Calculated properties

Crystal  Symmetry  System  Functional  Remark  Result  lab value
BaTlS6I  P-6m2  -  DFT-PBEsol  doubtful  DOS within ~0.2 eV of EF 0.276 states/eV per atom  -
YZrGe  P4/nmm  -  DFT (r2SCAN)  -  intrinsic resistivity at 300 K 59 μΩ-cm  -
MgZn2In2O6  No. 160  -  DFT-PBEsol  -  lowest optical-branch frequency at the BZ center (negative for an imaginary mode) 54.56 cm-1  -
Mg3N2 (trimagnesium dinitride)  No. 194  (0001)-plane biaxial strain: -1.5%  hybrid DFT (HSE06)  -  average volume per atom 12 Å^3/atom  -
TiFeCuIn  No. 216  -  OFR2  not the ground state  average volume per atom 15 Å^3/atom  -
Mn3Si4  No. 139  -  PET-OMat-S (machine-learned potential)  -  formation enthalpy -0.4 eV/atom  -
ThTeF2  No. 59  uniaxially strained by -1.6% along [001]  DFT (r2SCAN)  -  strain energy per atom 1.312 meV/atom; uniaxial tensile stress (negative in compression) -1.348 GPa  -
SrCdCu4O6  Pmm2  -  AM05+U  -  DOS within ~0.4 eV of EF 0.289 states/eV per atom  -
tetragonal lead(II) tungstate  -  initial space group I41/a  optB88-vdW  -  average volume per atom 15 Å^3/atom  volume 15.28 Å³/atom (diffraction)
Na3BiSe4  No. 65  -  PET-OMAD-S (machine-learned potential)  -  Hill-averaged shear modulus GH 14.47 GPa; E_VRH 37.31 GPa; Poisson's ratio (Hill) 0.289; longitudinal sound velocity vl (polycrystalline) 3.151 km/s; transverse wave speed cT in a polycrystalline solid 1.717 km/s; ΘD (elastic) 194.7 K  -
CuGaC4N4  No. 215  uniaxially strained by +0.75% along [111]  hybrid DFT (HSE06)  -  theoretical direct band gap 4.786 eV  -
Ni3AgAu2In6  No. 148  -  PET-OMat-S (machine-learned potential)  -  transverse wave speed cT in a polycrystalline solid 1.553 km/s; ΘD (elastic) 190.2 K  -
wurtz-kesterite CZSiS  -  -  ωB97X  -  theoretical bandgap energy 7.9 eV  Cu2ZnSiS4 (orthorhombic, wurtzite-derived, Pmn21): band gap 2.94 eV
AgCu2Al  No. 119  -  DFT-PBEsol  -  B0 140 GPa  -
Ge2Si  No. 119  -  DFT-PBEsol  doubtful: two programs disagree under PBEsol  phonon thermal conductivity along the c-axis at room temperature 40.09 W/m·K  -
CdSnN2  I-42d  -  WC  -  average volume per atom 16 Å^3/atom  -
VPtAl2  No. 123  -  DFT-PBEsol  -  lowest optical-branch frequency at the BZ center (negative for an imaginary mode) 124.2 cm-1; e-ph resistivity at room temperature (I ∥ ab) 15.53 μΩ-cm; phonon-limited electrical resistivity ρc at room temperature 16.93 μΩ-cm; electron-phonon coupling parameter 0.244; electronic mean free path at room temperature 7.816 nm  -
GaBiO4  No. 65  -  hybrid DFT (HSE06)  doubtful  lowest optical-branch frequency at the BZ center (negative for an imaginary mode) 122.0 cm-1  -
LiZrIrPb  F-43m  -  PET-MAD-S 1.6 (machine-learned potential)  without LO-TO splitting  top zone-centre optical mode 338 cm-1  -
ScTi2Al4  I4/mmm  -  DFT-PBEsol  -  elastic constant C33 166.3 GPa; elastic constant C44 78.89 GPa; Poisson's ratio (Hill) 0.232; longitudinal sound velocity vl (polycrystalline) 7.527 km/s; transverse wave speed cT in a polycrystalline solid 4.448 km/s; ΘD (elastic) 568.5 K  -
ordered InP0.5As0.5  No. 156  (0001)-plane biaxial strain: +2.4%  DFT (r2SCAN)  -  strain energy per atom 12.57 meV/atom; average in-plane stress (tensile positive) 2.982 GPa  -
Cu3S2  No. 155  -  WC  -  DOS within ~0.2 eV of EF 1.025 states/eV per atom  -
YCoF6  No. 148  -  HLE17  -  net magnetic moment μ 0.5 μ_B/atom  -
MgTiIrPt  No. 119  -  OFR2  -  theoretical bandgap energy 0.0 eV  -